| formula | symmetry | system | theory | remark | result | observed |
|---|---|---|---|---|---|---|
| Li2PdAl | F-43m | - | LDA | - | average volume per atom 13 A^3/atom | volume 13.72 Å³/atom (diffraction) |
| Li₂ZrN₂ (lithium zirconium nitride) | P3̄m1, No. 164 | under uniaxial strain of +1% in the [112̄0] direction | PBEsol | without LO-TO splitting | highest-frequency Γ mode without LO–TO splitting 624 cm⁻¹ | - |
| antifluorite lithium selenide | - | P = 4 GPa | PBEsol | without LO-TO splitting | highest-frequency Γ mode without LO–TO splitting 397 cm⁻¹ | - |
| ordered Ti₀.₂₅Zr₀.₇₅N | I4/mmm, No. 139 | - | PBE | - | calculated energy gap 0.0 eV | - |
| ZrPd₂ | I4/mmm, No. 139 | - | PBEsol | - | calculated energy gap 0.0 eV | - |
| ordered Zr₀.₅Ti₀.₅N | P6̄m2, No. 187 | - | LDA | - | average volume per atom 10 A^3/atom | - |
| Al₂GaN₃ | I4/mmm, No. 139 | - | PBEsol | doubtful | average linear thermal expansion coefficient at room temperature 8.158 ppm/K; linear thermal expansivity normal to the c-axis at room temperature 7.982 ppm/K; thermodynamic Grüneisen parameter γth at room temperature 1.848 | - |
| epsilon-TiH2 | I4/mmm | - | PBEsol | doubtful | average Fermi velocity 2.409 10⁵ m/s | - |
| CsI | Fm-3m | - | PET-OMAD-S (machine-learned potential) | - | ν_VRH 0.320; polycrystalline P-wave velocity 1.914 km s⁻¹; S-wave velocity of the polycrystalline material 0.985 km s⁻¹; Debye temperature derived from elastic moduli 86.06 K | CsI (CsCl structure, Pm-3m): longitudinal speed of sound 2.212 km/s (polycrystal, derived from elastic constants and density, VRH average); CsI (CsCl type, Pm-3m): transverse speed of sound 1.276 km/s (286 K, Hill average from single-crystal constants, ultrasonic pulse), Debye temperature 101 K (298 K, diffraction, X-ray Debye-Waller factors); CsI (cubic, Pm-3m): Poisson's ratio 0.27 (293 K, polycrystalline average calculated from single-crystal elastic data) |
| Pb4Te3Se | Pm-3m | - | LDA | - | calculated energy gap 0.0 eV | - |
| ordered Mg₀.₅Zn₀.₅O | P4/mmm, No. 123 | - | PBE+D3 | - | average volume per atom 10 A^3/atom | - |
| Ti₂VCN₂ | I4/mmm, No. 139 | - | PBEsol | without LO-TO splitting | highest-frequency Γ mode without LO–TO splitting 696 cm⁻¹ | - |
| AlCu | P4/nmm | - | LAK | - | DOS within ~0.2 eV of EF 0.214 states/eV per atom; average Fermi velocity 9.999 10⁵ m/s | - |
| BeTe | F-43m | -2% uniaxial strain along [111] | PBEsol | - | average volume per atom 22 A^3/atom | - |
| TiGe₃ | I4/mmm, No. 139 | in the TiGa₃ lattice | PBEsol | - | DOS within ~0.2 eV of EF 0.562 states/eV per atom; average Fermi velocity 4.614 10⁵ m/s; orientationally averaged unscreened plasma frequency 5.806 eV; ħω_p,ab 6.131 eV; Drude plasma energy ħω_p along the c axis 5.093 eV; direction-averaged ρλ 9.256 10⁻¹⁶ Ω m² | - |
| InAl₂BN₄ | P4̄2m, No. 111 | under uniaxial strain of -1% in the [001] direction | PBEsol | - | direction-averaged hole mass mh (harmonic mean) 0.513 m_0; shear modulus (VRH average) 117.8 GPa; E_VRH 298.3 GPa; C11 325.7 GPa; C12 159.2 GPa | - |
| alpha-germanium telluride | R3m, No. 160 | P = 1 GPa | HSE06@PBE | - | calculated energy gap 0.7 eV | GeTe (distorted rock salt, R3m) at ambient pressure: band gap 0.6 eV |
| YAu₂ | I4/mmm, No. 139 | - | r2SCAN | - | DOS within ~0.2 eV of EF 0.343 states/eV per atom; average Fermi velocity 6.764 10⁵ m/s | - |
| nickeline (nickel arsenide) | P6₃/mmc, No. 194 | - | PBE | - | average volume per atom 15 A^3/atom | volume 14.07 Å³/atom (diffraction) |
| Zr₃NbN₄ | P4/mmm, No. 123 | - | PBEsol | - | average volume per atom 11 A^3/atom | - |
| w-boron nitride | P6₃mc, No. 186 | P = 10 GPa | r2SCAN | - | direction-averaged hole mass mh (harmonic mean) 0.667 m_0 | - |
| SrBe2N2 | I4/mcm | - | HSE06@PBE | - | calculated energy gap 3.3 eV | - |
| ZrHfC | R3m, No. 160 | - | PBEsol | - | enthalpy of formation -0.7 eV per atom | - |
| ordered Sc₀.₅In₀.₅N | P4̄m2, No. 115 | +2% biaxial strain parallel to (001), zero out-of-plane strain | PBEsol | - | average nearest-neighbor distance 2.135 Å; minimum distance from In to its nearest neighbors 2.192 Å; longest center-to-vertex distance in the In coordination polyhedron 2.192 Å | - |
| YAuSn | P6₃mc, No. 186 | - | PET-OMat-S (machine-learned potential) | - | enthalpy of formation -0.8 eV per atom | - |
| rock-salt ZnO | Fm-3m | - | PBEsol | - | average lattice thermal conductivity at room temperature 9.614 W/(m K); mean κ_lat of the monoisotopic crystal at room temperature 9.741 W/(m K) | ZnO (wurtzite, P63mc): thermal conductivity 0.54 W/(cm K) (300 K) |
| Ga₃N₂As | I4̄m2, No. 119 | - | PBEsol | - | Debye temperature derived from elastic moduli 420.3 K | - |
| Na3As-type lithium phosphide | - | +2% equibiaxial strain in (112̄0) | PBEsol | - | bulk modulus K 36 GPa | Li3P (hexagonal Na3As-type, P63/mmc): bulk modulus 30 GPa (powder, 300 K, XRD pressure-volume data) |
| NaAlSi | P4/nmm, No. 129 | +2% equibiaxial strain in (001) | r2SCAN | - | average volume per atom 21 A^3/atom | unstrained NaAlSi (P4/nmm): volume 21.03 Å³/atom (diffraction) |
| zinc-blende GaAs | F-43m | -3% biaxial strain in the (111) plane | MS2 | - | calculated minimum direct band gap 1.052 eV | unstrained GaAs (zincblende, F-43m): band gap 1.43 eV |
| ordered Sn₀.₂₅Si₀.₇₅ | P3m1, No. 156 | -2.4% equibiaxial strain in (0001) | PBEsol | - | calculated energy gap 0.0 eV | - |
| MoRu₂Al | P4/mmm, No. 123 | - | BLYP | doubtful: it includes the strain energy of another functional's geometry | enthalpy of formation -0.2 eV per atom | - |